{"compound": "NbMoCN(11-20) surface", "space_group": "P3m1, #156", "system": "8.8 Å thick layer", "method": "r2SCAN", "remark": "doubtful: it includes the strain energy of another functional's geometry", "surface energy [J/m²]": 2.47}
{"compound": "SrRuO3", "space_group": "I4/mcm, #140", "method": "r2SCAN", "magnetic moment [μB per atom]": 0.40, "observed": "SrRuO3 (orthorhombic perovskite, Pnma): saturation moment per atom 0.28 μB"}
{"compound": "ordered Zr0.25Ti0.75N", "space_group": "C2/m, #12", "method": "PBE", "density of states within about 0.4 eV of the Fermi level [states/eV per atom]": 0.419}
{"compound": "ScInAl2O6", "space_group": "R3, #146", "system": "W_Sc defect, substituted fraction x = 1/4", "method": "PBE", "remark": "doubtful", "largest spin moment on one atom [μB]": 2.109}
{"compound": "ThOS", "space_group": "P4/nmm, #129", "method": "r2SCAN", "static dielectric constant": 24.7}
{"compound": "MnP2SnSe5S", "system": "2D slab", "method": "LDA", "mean distance to the nearest neighbour [Å]": 2.272, "height between the outermost atoms [Å]": 3.459, "lattice constant a [Å]": 6.423, "lattice constant b [Å]": 6.440, "mean distance from S to its nearest neighbour [Å]": 2.040, "mean distance from Se to its nearest neighbour [Å]": 2.210}
{"compound": "Ir2Se3", "space_group": "Pbcn", "system": "(010) surface, 12.6 Å film", "method": "MACE-MPA-0 (machine-learned potential)", "surface energy [J/m²]": 0.64}
{"compound": "PdNiSi2(001) surface", "space_group": "P21/m, #11", "system": "11.8 Å thick layer", "method": "PBE", "surface energy [J/m²]": 1.64}
{"compound": "TaWMo(010) surface", "space_group": "Amm2, #38", "system": "9.0 Å thick layer", "method": "r2SCAN", "theoretical band gap [eV]": 0.00}
{"compound": "LaGaO3", "space_group": "I4/mcm, #140", "method": "LAK", "remark": "doubtful: it includes the strain energy of another functional's geometry", "formation energy [eV per atom]": -3.04}
{"compound": "Cs4NaLi3Si2O8", "space_group": "P1", "method": "PBE", "remark": "doubtful", "hole mass (harmonic mean over directions) [m_e]": 4.517}
{"compound": "scheelite CaWO4(001) surface", "system": "8.6 Å thick layer", "method": "PBE", "theoretical band gap [eV]": 3.95}
{"compound": "Ti3AlO6", "space_group": "R3", "method": "SevenNet-0 (machine-learned potential)", "formation energy [eV per atom]": -2.92}
{"compound": "ZnSiSb2", "space_group": "R3m", "system": "Sn substituting for Si, 1 in 13", "method": "AM05", "remark": "doubtful: it includes the strain energy of another functional's geometry", "substitution energy [eV]": -0.52}
{"compound": "SnTi2O6", "space_group": "C2, #5", "system": "Li_i^{0} defect, 36-atom supercell, elemental reference states", "method": "r²SCAN+D3(BJ)-ATM", "remark": "doubtful: it includes the strain energy of another functional's geometry", "formation energy [eV]": -1.46}
{"compound": "ordered NiGe0.5Si0.5", "space_group": "Pmc21, #26", "method": "PET-OMat-S (machine-learned potential)", "shear modulus (Hill average) [GPa]": 56.07, "Young's modulus (Hill average) [GPa]": 149.3}
{"compound": "ordered Ge0.5Si0.5O2", "space_group": "P21/c, #14", "system": "V_O^{0} defect (next to 1 Ge and 2 Si), supercell size: 36 atoms", "method": "PBE0@PBE", "theoretical widest gap near the Fermi level [eV]": 4.721, "theoretical gap between filled and empty levels [eV]": 4.721}
{"compound": "GeSiN2O(010) surface", "space_group": "Cc, #9", "system": "5.7 Å thick layer", "method": "HSE06@PBE", "theoretical smallest direct gap [eV]": 3.330}
{"compound": "Ni2Pt4Si3", "space_group": "Amm2, #38", "method": "MACE-MPA-0 (machine-learned potential)", "shear modulus (Hill average) [GPa]": 35.84, "Young's modulus (Hill average) [GPa]": 100.5, "highest zone-centre vibration of the computed cell [cm⁻¹]": 413.9, "Poisson's ratio (Hill average)": 0.403, "longitudinal speed of sound in a polycrystal [km/s]": 4.119, "transverse speed of sound in a polycrystal [km/s]": 1.661}
{"compound": "HfZr2TiSe8", "space_group": "P2/m, #10", "system": "2D slab, 2 monolayers", "method": "optB88-vdW", "cleavage energy [J/m²]": 0.40}
{"compound": "HfZr2Ti3N6", "space_group": "P1, #1", "system": "V_N^{0} defect (next to 1 Hf, 3 Ti and 2 Zr), 36-atom supercell, elemental reference states", "method": "SevenNet-0 (machine-learned potential)", "formation energy [eV]": 2.98}
{"compound": "W2C", "space_group": "Pbcn", "system": "(010) surface, 6.0 Å film", "method": "r2SCAN", "work function [eV]": 4.37, "observed": "W2C (phase not stated): work function 4.58 eV (thermionic emission)"}
{"compound": "TaS2", "system": "2D slab", "method": "PBEsol", "density of states within about 0.4 eV of the Fermi level [states/eV per atom]": 0.425}
{"compound": "Y4HfTi2SnO14", "space_group": "C2/m, #12", "method": "TPSS", "volume [Å³ per atom]": 12.4}
{"compound": "Cu2InAlO4", "space_group": "P-3m1", "method": "PBEsol", "remark": "doubtful", "hole mass (harmonic mean over directions) [m_e]": 3.166, "elastic constant C12 [GPa]": 85.74, "elastic constant C13 [GPa]": 111.4, "Poisson's ratio (Hill average)": 0.357, "longitudinal speed of sound in a polycrystal [km/s]": 6.055}
{"compound": "Mn2VPO7", "space_group": "Cm, #8", "method": "PBEsol+U", "largest spin moment on one atom [μB]": 4.425}
{"compound": "Cu2GaAlO4", "space_group": "C2/m, #12", "system": "(10-10) biaxial strain, ε∥ = +2.4%", "method": "r²SCAN0", "theoretical widest gap near the Fermi level [eV]": 3.623, "theoretical gap between filled and empty levels [eV]": 3.623, "observed": "unstrained CuAl0.5Ga0.5O2 (alloy, R-3m): band gap 2.84 eV (optical absorption)"}
{"compound": "AgCrTe2", "space_group": "P-3m1", "method": "PBEsol", "density of states within about 0.2 eV of the Fermi level [states/eV per atom]": 0.291, "mean Fermi velocity [10⁵ m/s]": 4.225, "spin polarisation near the Fermi level [%]": 60.87, "largest spin moment on one atom [μB]": 3.125}
{"compound": "Na2CuInP2", "system": "(001) film, about 7 Å thick, with Li for the outermost Na", "method": "LDA", "electron affinity [eV]": 2.83}
{"compound": "Sc3Al", "system": "(111)-oriented slab, roughly 10 Å in thickness, outermost Sc sites occupied by Ni", "method": "PBEsol", "density of states within about 0.2 eV of the Fermi level [states/eV per atom]": 0.820}
{"compound": "Ti3CoPd2Ge3(010) surface", "space_group": "Amm2, #38", "system": "11.5 Å thick layer", "method": "WC", "remark": "doubtful: it includes the strain energy of another functional's geometry", "surface energy [J/m²]": 2.19}
{"compound": "KPb2", "space_group": "Fd-3m", "method": "r2SCAN", "remark": "doubtful: the k-mesh, or the interpolation on it, may be too coarse", "volume [Å³ per atom]": 34.9, "observed": "KPb2 (P63/mmc): volume 34.44 Å³/atom (diffraction)"}